Simulation summary

Zr2CB (#164) / PET-OMat-S (machine-learned potential) / volume per atom: 13.8 Å^3/atom
calcite calcium carbonate, 10 GPa / r2SCAN+rVV10 / volume per atom: 11.0 Å^3/atom; vs measured: CaCO3 (R-3c) at ambient pressure: volume = 12.26 Å³/atom (diffraction)
potassium lanthanum sulfide (#166) / PBEsol / volume per atom: 28.2 Å^3/atom; vs measured: volume = 28.79 Å³/atom (300 K, diffraction)
3C-silver, biaxial ε_∥ = +0.75%, (001) plane / revPBE (remark: doubtful: the k-mesh, or the interpolation on it, may be too coarse) / volume per atom: 18.3 Å^3/atom; vs measured: unstrained Ag (Fm-3m): volume = 16.87 Å³/atom (diffraction)
NbWHfC3 (#156) / PBEsol / volume per atom: 11.1 Å^3/atom
sodium yttrium sulfide (#166), 0.5 GPa / LDA / volume per atom: 21.0 Å^3/atom; vs measured: NaYS2 (R-3m) at ambient pressure: volume = 22.49 Å³/atom (302 K, diffraction)
LiBGeO4 (#82), biaxial ε_∥ = +1.6%, (001) plane / PET-OMat-S (machine-learned potential) / volume per atom: 10.5 Å^3/atom; vs measured: unstrained LiBGeO4 (I-4): volume = 9.99 Å³/atom (diffraction)
Al2SbP (#156) / PBE / volume per atom: 25.2 Å^3/atom
hexagonal close-packed magnesium / PET-MAD-S 1.6 (machine-learned potential) / volume per atom: 22.8 Å^3/atom; vs measured: volume = 23.24 Å³/atom (diffraction)
cubic Laves phase Ni2La / PBE / volume per atom: 16.7 Å^3/atom; vs measured: volume = 16.29 Å³/atom (diffraction)
cubic boron arsenide (#216) / PBE+D3(BJ) / volume per atom: 13.6 Å^3/atom; vs measured: volume = 13.63 Å³/atom (diffraction)
cuprous oxide (#224) / PBEsol / volume per atom: 12.6 Å^3/atom; vs measured: volume = 12.97 Å³/atom (diffraction)
cubic magnesium stannide / LDA / volume per atom: 24.5 Å^3/atom; vs measured: volume = 25.73 Å³/atom (diffraction)
AgBaTeF (#129) / PBEsol / volume per atom: 23.8 Å^3/atom
MoAgIrRu (#156) / PBE / volume per atom: 15.4 Å^3/atom
AuIn2 (Fm-3m), +1% uniaxial strain along [001] / PBEsol / volume per atom: 23.4 Å^3/atom; vs measured: unstrained AuIn2 (Fm-3m): volume = 22.91 Å³/atom (diffraction)
zinc-blende InSb (F-43m) / LDA / volume per atom: 33.5 Å^3/atom; vs measured: volume = 34.12 Å³/atom (diffraction)
CuNa2KO2 (#107), 8 GPa / LDA / volume per atom: 13.6 Å^3/atom
Li7NaSe4 (#215) / PBEsol / volume per atom: 18.9 Å^3/atom
MgS (F-43m) / PBE / volume per atom: 23.1 Å^3/atom; vs measured: MgS (Fm-3m): volume = 17.61 Å³/atom (diffraction)
InCuAu2 (#156) / PET-OMAD-S (machine-learned potential) / volume per atom: 17.0 Å^3/atom
L12 Ni3Ge, 8 GPa / PBE / volume per atom: 11.1 Å^3/atom
InScN2 (#160) / PET-OMat-S (machine-learned potential) / volume per atom: 15.4 Å^3/atom
potassium iodide (#225) / PBEsol / volume per atom: 43.1 Å^3/atom; vs measured: volume = 44.09 Å³/atom (diffraction)
AlNiRuTi (#99) / MACE-MPA-0 (machine-learned potential) / volume per atom: 13.5 Å^3/atom
GaBAs2 (#160) / AM05 / volume per atom: 18.0 Å^3/atom
fcc platinum, 10 GPa / LDA / volume per atom: 14.4 Å^3/atom; vs measured: Pt (Fm-3m) at ambient pressure: volume = 15.08 Å³/atom (diffraction)
cubic sodium sulfide / PBE / volume per atom: 24.0 Å^3/atom; vs measured: volume = 23.39 Å³/atom (diffraction)
TaW7 (#115) / PBEsol / volume per atom: 16.1 Å^3/atom
zinc-blende GaP (F-43m), at 2 GPa / LDA / volume per atom: 19.7 Å^3/atom; vs measured: GaP (F-43m) at ambient pressure: volume = 20.24 Å³/atom (diffraction)
RuVSi (#216) / PBEsol / volume per atom: 15.1 Å^3/atom
wurtzite cadmium telluride (#186), 3 GPa / Stillinger-Weber (force field) / volume per atom: 31.4 Å^3/atom; vs measured: CdTe (F-43m) at ambient pressure: volume = 34.01 Å³/atom (diffraction)